As measured, Fe0.7Ni0.3 (alloy) has a saturation moment per atom of 2.272 μB (2 K, mean moment, mainly bcc with minor fcc before annealing). At the r²SCAN level, Ni₃Fe₇ in C2/m, no. 12 shows a magnetic moment per atom of 2.11 μ_B/atom.
According to r²SCAN, copper(I) dicyanamide (CuC₂N₃) in Cmcm, no. 63 has an electron effective mass of 0.37 m_e.
When PtNiF6 (R-3) is measured, the volume is 12.00 Å³/atom (diffraction). At the PBEsol+U level, PtNiF₆ in R-3, no. 148 shows an average volume per atom of 11.9 A^3/atom.
According to GGA-PBEsol, Cr₂Ti₂HfN₅ in R3m, no. 160 (+0.8% equibiaxial strain in (0001)) has an average volume per atom of 9.5 A^3/atom.